Calculated properties

Q: What does GGA-PBEsol give for Cu2GePbS2Se2 in #5 (remark: doubtful: it relaxed to a cell whose proportions differ from the given one's by over 8%)?
A: The calculated band gap is 0.82 eV.

Task: estimate the HSE result for ordered Hf0.5Zr0.5Si2C3 in #8.
Answer: calculated band gap 1.19 eV

Q: What does PBE0-1/3 give for La2STe2 in #166?
A: The calculated band gap is 2.81 eV.

Q: What does HSE06+D3(BJ) give for ordered Zr0.5Ti0.5S2 in #12?
A: The calculated band gap is 1.08 eV.

Q: What does HSE give for La2LuO9Y3 in #156 (under biaxial strain of +1.6% in the (10-10) plane)?
A: The calculated band gap is 5.57 eV.

Task: estimate the GGA-PBEsol result for ordered Hf0.5Zr0.5OSe in #25 (pressurized to 5 GPa).
Answer: calculated band gap 0.68 eV

As measured, unstrained CaMoO4 (I41/a) has a band gap of 3.87 eV (powder, optical band gap).
Q: What does GW (G0W0@PBE) give for scheelite-type CaMoO4 in I41/a (+6.75% shear strain between [110] and [001])?
A: The calculated band gap is 5.58 eV.

As measured, Sr2Ta2O7 (Cmcm) has a band gap of 4.55 eV (powder).
Task: estimate the GW (G0W0@HSE06) result for strontium pyrotantalate in #12.
Answer: calculated band gap 6.72 eV

Task: estimate the r2SCAN+D4 result for As4Te3 in #166 (under biaxial strain of +1.2% in the (0001) plane).
Answer: calculated band gap 0.00 eV

Task: estimate the HSE result for ZnCd4S4Se in P1 (-1.5% uniaxial strain along [010], other dimensions held).
Answer: calculated band gap 2.14 eV

Q: What does GGA-PBEsol give for Ta5V4 in #139 (in the V4W5 lattice)?
A: The calculated band gap is 0.00 eV.

Q: What does r²SCAN give for CoPd3Pt3 in R3m (spins ferromagnetic)?
A: The calculated band gap is 0.00 eV.

Task: estimate the HSE result for SrAuAs in P-6m2 (-2.4% biaxial strain in the (0001) plane).
Answer: calculated band gap 0.00 eV

Q: What does GGA-PBEsol give for NaDyO2 in R-3m?
A: The calculated band gap is 0.00 eV.

Q: What does evGW0@r2SCAN give for Ga5InP4Sb2 in #25?
A: The calculated band gap is 1.12 eV.

Q: What does LDA give for Bi2ClS4Y in #12?
A: The calculated band gap is 1.52 eV.

Q: What does LDA give for CrN3NbV in #107?
A: The calculated band gap is 0.00 eV.

Experimentally, unstrained S (orthorhombic, Fddd) has a band gap of 2.6 eV.
Q: What does GW (G0W0@r2SCAN) give for S in Pnnm (+2.4% biaxial strain in the (010) plane)?
A: The calculated band gap is 3.77 eV.

Q: What does DD-r2SCANH give for C2H8FN4O4P in #9 (uniaxial strain ∥ [001]: -1.6%)?
A: The calculated band gap is 9.28 eV.

Task: estimate the HSE result for scandium sesquitelluride in #70 (under biaxial strain of +0.5% in the (100) plane).
Answer: calculated band gap 0.71 eV

Task: estimate the HSE06+D3 result for C7H8N4S in #4.
Answer: calculated band gap 3.62 eV

Q: What does BLYP give for CNNbTa in #5?
A: The calculated band gap is 0.00 eV.

Task: estimate the B3PW91 result for As7BiS12 in #6 (under biaxial strain of +1.6% in the (010) plane).
Answer: calculated band gap 2.06 eV

Task: estimate the SG4 result for Hg2P4PbSi in #82.
Answer: calculated band gap 0.00 eV

Q: What does WC give for manganese trifluoride in #221 (FM state)?
A: The calculated band gap is 0.00 eV.

Task: estimate the HSE result for ordered Al0.5Ga0.5VO4 in #2.
Answer: calculated band gap 3.27 eV

Task: estimate the HISS result for CuFePd3 in #63 (remark: doubtful: it relaxed to a cell whose proportions differ from the given one's by over 8%).
Answer: calculated band gap 0.00 eV

Task: estimate the HSE06+D3 result for YbCl2 in P-3m1 (remark: doubtful: two programs disagree under rVV10; 4f levels left out).
Answer: calculated band gap 6.90 eV

Task: estimate the optB86b-vdW result for CaO4 in #15.
Answer: calculated band gap 0.00 eV

Q: What does DD-r2SCANH give for C15H10Se2 in #2?
A: The calculated band gap is 2.59 eV.

Q: What does N12-SX give for carbon dioxide in #225?
A: The calculated band gap is 0.00 eV.

Task: estimate the N12 result for Ag3Cl8Cu in #166.
Answer: calculated band gap 0.00 eV